DFT results

r²SCAN+rVV10 predicts that layered hexagonal GaN doped with 8.33 cat% La, held flat (film constrained in plane to the (0001) net of the wurtzite phase, equibiaxial strain -3%, alloy modeled by one Ga44La4N48 SQS) (remark: not checked against measurements) has a lattice constant a of 3.151 Å and a lattice constant c of 6.024 Å.
PBEsol gives wurtzite ZnO with Cd on 25% of the cation sites ((0001) film at -1% biaxial strain, one quasi-random Zn36Cd12O48 cell) (remark: not checked against measurements) a lattice constant a of 3.287 Å and a lattice constant c of 5.385 Å.
r²SCAN+rVV10 gives w-Al0.574Sc0.213Y0.213N with a 180° domain wall on (10-10) (zigzag inversion domain boundary (IDB*), single random configuration of 216 sites) a lattice constant a (of a single domain) of 3.362 Å and a lattice constant c (of a single domain) of 5.100 Å.
PBEsol gives wurtzite GaN with Mg on 16.7% of the cation sites and Hf on 16.7% of the cation sites (stress-free, one quasi-random Ga32Mg8Hf8N48 cell) (remark: not checked against measurements) a lattice constant a of 3.282 Å and a lattice constant c of 5.218 Å.
r2SCAN predicts that wurtzite ZnO with 25% Sr on the cation sublattice (relaxed lattice parameters and positions (zero stress), one Zn36Sr12O48 SQS, no configurational averaging) (remark: not checked against measurements) has a lattice constant a of 3.410 Å and a lattice constant c of 5.371 Å.
PBEsol gives ZrO2 (polar orthorhombic Pca2₁) doped with Be on 6.25% of the cation sublattice and charge-balanced by vacancies on 3.12% of O sites (relaxed lattice parameters and positions (zero stress), one Zr30Be2O62 SQS, no configurational averaging) (remark: not checked against measurements) a lattice constant a of 5.252 Å, a lattice constant b of 5.047 Å and a lattice constant c of 5.084 Å.
r²SCAN+rVV10 gives polar orthorhombic (Pca21) ZrO2 with Zn on 3.12% of the cation sites and compensating vacancies on 1.56% of the O sites ((001) film at -2% biaxial strain, one quasi-random Zr31ZnO63 cell) (remark: not checked against measurements) a lattice constant a of 5.158 Å, a lattice constant b of 4.957 Å and a lattice constant c of 5.163 Å.
LDA gives wurtzite Al0.75Sc0.25N with 8.33% In on the cation sublattice (relaxed lattice parameters and positions (zero stress), one Al32Sc12In4N48 SQS, no configurational averaging) (remark: not checked against measurements) a lattice constant a of 3.229 Å and a lattice constant c of 5.028 Å.
PBEsol gives perovskite CaTiO3 ((001) film clamped to the lattice of SrRuO3, space group Pmn21, pseudocubic axes a ≤ b) (remark: not checked against measurements) a lattice constant a of 3.900 Å, a lattice constant b of 3.900 Å, a lattice constant c of 3.743 Å, a volume per formula unit of 56.94 Å³ and a mean bond angle at the anions that join octahedra of 153.5 degrees.
r2SCAN gives layered hexagonal AlN doped with 25 cat% Y, held flat (relaxed lattice parameters and positions (zero stress), one Al36Y12N48 SQS, no configurational averaging) (remark: not checked against measurements) a lattice constant a of 3.459 Å and a lattice constant c of 4.477 Å.
r2SCAN predicts that CuAl2 (#140) has a lattice constant a of 5.994 Å and a lattice constant c of 4.793 Å. As measured, it has a = 6.06, c = 4.876 Å (powder XRD).
RPBE predicts that MoPt2-type WPt2 (lattice parameters a < b < c) has a lattice constant a of 2.808 Å, a lattice constant b of 3.994 Å and a lattice constant c of 8.396 Å.